DFT (PBEsol) run on NaCl-type LuBi, +1.6% uniaxial strain along [111] finished: unit-cell parameter a = 6.144 Å, ρ_calc = 11.00 g/cc, mean NN distance = 3.072 Å, shortest Bi–neighbor distance in the first coordination shell = 3.072 Å, d_max from Bi to its first coordination shell = 3.072 Å, ⟨ε_⊥⟩ = -0.515 % [measured: unstrained LuBi (Fm-3m): a = 6.16 Å]
r2SCAN meta-GGA run on hexagonal close-packed Zr finished: volume per atom = 24 A^3/atom [measured: volume 23.28 Å³/atom (diffraction)]
PBE+D3(BJ) run on HfMo2ReS8 in P3m1, -4.5% uniaxial strain along [0001] finished: ⟨ε_⊥⟩ = 0.303 %
GFN1-xTB (tight binding) run on PbSe, 2D sheet, -0.5% uniaxial strain in its plane, at right angles to a shortest lattice vector finished: elastic strain energy = 0.124 meV per atom, σ_2D (uniaxial, tensile positive) = -0.187 N/m
AM05 run on Ti4C3N in R-3m, +1.5% biaxial strain in the (0001) plane finished: volume per atom = 10 A^3/atom
PET-MAD-S 1.6 (machine-learned potential) run on SrAl4 in I4/mmm, +0.8% biaxial strain in the (100) plane finished: lowest q = 0 optical phonon frequency ν_opt (minus sign if imaginary) = 89.46 cm⁻¹
DFT (PBEsol) run on ordered PbSe0.5Te0.5 in P4mm, +1% uniaxial strain along [001], other dimensions held finished: elastic strain energy = 0.688 meV per atom, stress along the uniaxial loading direction (positive for tension) = 0.740 GPa
DFT (PBE) run on CsInSeTe in Pmm2 finished: volume per atom = 45 A^3/atom
SevenNet-0 (machine-learned potential) run on Nb2CTi in R-3m finished: volume per atom = 15 A^3/atom
DFT (PBE) run on ordered Ta0.5Nb0.5C in R-3m, on the lattice of HfNbC2 finished: calculated bandgap energy = 0.0 eV
optB88-vdW run on ordered In0.25Ga0.75Te in P3m1 (remark: doubtful: it includes the strain energy of another functional's geometry) finished: formation enthalpy = -0.3 eV/atom
DFT (PBE) run on KAu3S2 in C2/m, -2.25% biaxial strain in the (001) plane finished: electron effective mass m* = 0.39 m_0
PET-MAD-S 1.6 (machine-learned potential) run on ordered Ge0.125Si0.875 in Pm, +1.2% uniaxial strain along [001] (remark: without LO-TO splitting) finished: maximum zone-center phonon frequency (no LO-TO splitting) = 498 cm⁻¹
PBE+SOC run on Nb4VC2N3 in P-6m2, -0.75% uniaxial strain along [11-20] finished: calculated bandgap energy = 0.0 eV
SevenNet-l3i5 (machine-learned potential) run on BaSrNb2O6 in P4/mmm finished: second-order elastic constant C44 = 53.09 GPa
DFT-LDA run on Ge-II finished: volume per atom = 18 A^3/atom [measured: Ge (Fd-3m): volume 22.63 Å³/atom (298 K, diffraction)]